Computed values

According to r2SCAN meta-GGA, NiSc (Pm-3m, cubic) (remark: doubtful: the k-mesh, or the interpolation on it, may be too coarse) has a density of states N(E) averaged over approximately E<sub>F</sub> ± 0.2 eV of 0.619 states/eV per atom.

According to GGA-PBE, Mg3B5C (Amm2) (+2.4% biaxial strain in the (010) plane) has a density of states N(E) averaged over approximately E<sub>F</sub> ± 0.2 eV of 0.162 states/eV per atom, an energy relative to the unstrained structure of 11.89 meV per atom and an average in-plane normal stress (+ tensile, − compressive) of 8.627 GPa.

According to GGA-PBEsol, Heusler MoCo<sub>2</sub>Ge has a density of states N(E) averaged over approximately E<sub>F</sub> ± 0.2 eV of 1.746 states/eV per atom, an average electron speed at the Fermi level of 1.600 10⁵ m/s, a DOS spin polarization near E<sub>F</sub> of -30.08 %, a largest local spin magnetic moment μ<sub>spin</sub> of 0.865 μ_B, an intraband plasma frequency ω<sub>p</sub> (isotropic average) of 4.100 eV and a mean ρ<sub>0</sub> × λ over crystal directions of 6.814 10⁻¹⁶ Ω m².

At the DFT-LDA level, Au<sub>2</sub>AgIn (P-6m2, hexagonal) shows a density of states N(E) averaged over approximately E<sub>F</sub> ± 0.2 eV of 0.260 states/eV per atom and an average electron speed at the Fermi level of 10.36 10⁵ m/s.

At the GGA-PBE level, Pd<sub>3</sub>HgCd<sub>3</sub>Sn (Pm, monoclinic) (biaxially strained by +1% in the (100) plane) shows a density of states N(E) averaged over approximately E<sub>F</sub> ± 0.2 eV of 0.333 states/eV per atom and an average in-plane normal stress (+ tensile, − compressive) of 1.480 GPa.

According to r2SCAN meta-GGA, Cu<sub>2</sub>PF (P-4m2, tetragonal) has a density of states N(E) averaged over approximately E<sub>F</sub> ± 0.2 eV of 0.218 states/eV per atom and an average electron speed at the Fermi level of 7.272 10⁵ m/s.

At the DFT-LDA level, TaW<sub>2</sub> (Fmmm, orthorhombic) shows a density of states N(E) averaged over approximately E<sub>F</sub> ± 0.2 eV of 0.442 states/eV per atom and an average electron speed at the Fermi level of 8.077 10⁵ m/s.

According to r2SCAN meta-GGA, rock-salt InAs (Fm-3m) has a density of states N(E) averaged over approximately E<sub>F</sub> ± 0.2 eV of 0.538 states/eV per atom, an average electron speed at the Fermi level of 7.888 10⁵ m/s, a Voigt–Reuss–Hill shear modulus of 32.51 GPa, an E<sub>VRH</sub> of 84.83 GPa and an energy difference ΔE with respect to the wurtzite phase of 232.2 meV per atom. In the lab, InAs (F-43m) shows a shear modulus of 28 GPa and a Young's modulus of 74 GPa.

At the GGA-PBE level, MnRu<sub>2</sub>Ge (Fm-3m, cubic) (remark: not the ground state) shows a density of states N(E) averaged over approximately E<sub>F</sub> ± 0.2 eV of 0.604 states/eV per atom, an average electron speed at the Fermi level of 3.103 10⁵ m/s, a DOS spin polarization near E<sub>F</sub> of 92.91 % and a largest local spin magnetic moment μ<sub>spin</sub> of 3.244 μ_B. As measured, it has an ordered moment of 3.8 μB (for Mn, neutron diffraction).

According to r2SCAN meta-GGA, KLaTi<sub>2</sub>Se<sub>6</sub> (P4/mmm, tetragonal) (in the KLaHf<sub>2</sub>Se<sub>6</sub> lattice) has a density of states N(E) averaged over approximately E<sub>F</sub> ± 0.2 eV of 0.289 states/eV per atom.

At the r2SCAN+SOC level, Ni<sub>3</sub>Ag<sub>3</sub>Sn<sub>2</sub> (R3m, rhombohedral) (at 20 GPa) shows a density of states N(E) averaged over approximately E<sub>F</sub> ± 0.2 eV of 0.400 states/eV per atom.

According to GGA-PBE, Ti<sub>2</sub>WMoSi<sub>4</sub> (Pmm2, orthorhombic) (biaxially strained by -1.5% in the (001) plane) has a density of states N(E) averaged over approximately E<sub>F</sub> ± 0.2 eV of 0.439 states/eV per atom.

According to r2SCAN+rVV10, SbBN2 (Pmma) has a density of states N(E) averaged over approximately E<sub>F</sub> ± 0.2 eV of 0.415 states/eV per atom.

At the GGA-PBEsol level, Ag<sub>2</sub>ZnPbS<sub>4</sub> (I-42m, tetragonal) (remark: doubtful) shows a density of states N(E) averaged over approximately E<sub>F</sub> ± 0.2 eV of 0.273 states/eV per atom.

According to r2SCAN meta-GGA, ThIr2Si2 (P4/nmm) (-1.5% biaxial strain in the (001) plane) (remark: doubtful) has a density of states N(E) averaged over approximately E<sub>F</sub> ± 0.2 eV of 0.476 states/eV per atom and an energy relative to the unstrained structure of 7.098 meV per atom.

According to GGA-PBE, ZrNb5 (P2/m) (+1.5% uniaxial strain along [010]) has a density of states N(E) averaged over approximately E<sub>F</sub> ± 0.2 eV of 1.514 states/eV per atom, an energy relative to the unstrained structure of 0.540 meV per atom and a uniaxial normal stress (compression negative) of 0.804 GPa.

At the r2SCAN+D3(BJ) level, antimony (Sb) (Pm-3m, cubic) shows a density of states N(E) averaged over approximately E<sub>F</sub> ± 0.2 eV of 0.442 states/eV per atom and an average electron speed at the Fermi level of 16.52 10⁵ m/s.

At the GGA-PBE level, HfTaNb2N4 (C2/m) (-1% uniaxial strain along [100]) shows a density of states N(E) averaged over approximately E<sub>F</sub> ± 0.2 eV of 0.320 states/eV per atom, an energy relative to the unstrained structure of 1.082 meV per atom and a uniaxial normal stress (compression negative) of -2.846 GPa.

According to r2SCAN meta-GGA, Nb3Co2NiSi3 (P3m1) (on the lattice of V3Co2NiSi3) has a density of states N(E) averaged over approximately E<sub>F</sub> ± 0.2 eV of 0.489 states/eV per atom.

At the SCAN level, In<sub>3</sub>AlNSb<sub>3</sub> (Pmm2, orthorhombic) ((001) biaxial strain, ε<sub>∥</sub> = +1%, ε<sub>⊥</sub> = 0) shows a density of states N(E) averaged over approximately E<sub>F</sub> ± 0.2 eV of 0.167 states/eV per atom.

At the revTPSS level, Pd2HgCoO4 (C2/m) shows a density of states N(E) averaged over approximately E<sub>F</sub> ± 0.2 eV of 0.417 states/eV per atom.

According to r2SCAN meta-GGA, TiW (P4/mmm, tetragonal) has a density of states N(E) averaged over approximately E<sub>F</sub> ± 0.2 eV of 0.812 states/eV per atom, an average electron speed at the Fermi level of 5.333 10⁵ m/s, a DOS spin polarization near E<sub>F</sub> of 1.11 % and a largest local spin magnetic moment μ<sub>spin</sub> of 0.697 μ_B.

According to DFT-LDA, InBP<sub>2</sub> (R3m, rhombohedral) has a density of states N(E) averaged over approximately E<sub>F</sub> ± 0.2 eV of 0.103 states/eV per atom.

According to r2SCAN meta-GGA, an ultrathin sheet of YZrCl<sub>2</sub> (in-plane ε<sub>xx</sub> = ε<sub>yy</sub> = +2.4%) has a density of states N(E) averaged over approximately E<sub>F</sub> ± 0.2 eV of 0.744 states/eV per atom, an energy relative to the unstrained structure of 10.55 meV per atom and an average in-plane stress (tensile positive) of 2.458 N/m.

According to GGA-PBEsol, an ultrathin sheet of Ge<sub>2</sub>PbC<sub>3</sub> (in-plane ε<sub>xx</sub> = ε<sub>yy</sub> = +4.8%) has a density of states N(E) averaged over approximately E<sub>F</sub> ± 0.2 eV of 0.153 states/eV per atom, an energy relative to the unstrained structure of 59.77 meV per atom and an average in-plane stress (tensile positive) of 14.43 N/m.

At the DFT-LDA level, GaAl (C2/m, monoclinic) (remark: doubtful: the k-mesh, or the interpolation on it, may be too coarse) shows a density of states N(E) averaged over approximately E<sub>F</sub> ± 0.2 eV of 0.378 states/eV per atom.

At the PBE+D3(BJ) level, an ultrathin sheet of V<sub>4</sub>Se<sub>3</sub>S<sub>3</sub>Te<sub>2</sub> shows a density of states N(E) averaged over approximately E<sub>F</sub> ± 0.2 eV of 0.559 states/eV per atom, a DOS spin polarization near E<sub>F</sub> of -7.96 % and a largest local spin magnetic moment μ<sub>spin</sub> of 0.848 μ_B.

According to GGA-PBE, Pt2Si (P63/mmc) (at 6 GPa) has a density of states N(E) averaged over approximately E<sub>F</sub> ± 0.2 eV of 0.420 states/eV per atom.

At the GGA-PBEsol level, TaTi<sub>3</sub>Si<sub>4</sub> (Pmmm, orthorhombic) (uniaxial strain ε = -1% along [001]) shows a density of states N(E) averaged over approximately E<sub>F</sub> ± 0.2 eV of 0.604 states/eV per atom, an energy relative to the unstrained structure of 0.735 meV per atom and a uniaxial normal stress (compression negative) of -1.520 GPa.

At the GGA-PBE level, TiNbS<sub>3</sub>Te (P3m1, trigonal) (in the TiReS<sub>3</sub>Te lattice) shows a density of states N(E) averaged over approximately E<sub>F</sub> ± 0.2 eV of 0.753 states/eV per atom.

According to optB86b-vdW, B33 CuZr (biaxially strained by -1.5% in the (100) plane) has a density of states N(E) averaged over approximately E<sub>F</sub> ± 0.2 eV of 1.013 states/eV per atom and an average electron speed at the Fermi level of 2.399 10⁵ m/s.

At the TPSS level, HfTi<sub>3</sub>Si<sub>4</sub> (Pm, monoclinic) (biaxially strained by +3% in the (001) plane) shows a density of states N(E) averaged over approximately E<sub>F</sub> ± 0.2 eV of 0.314 states/eV per atom.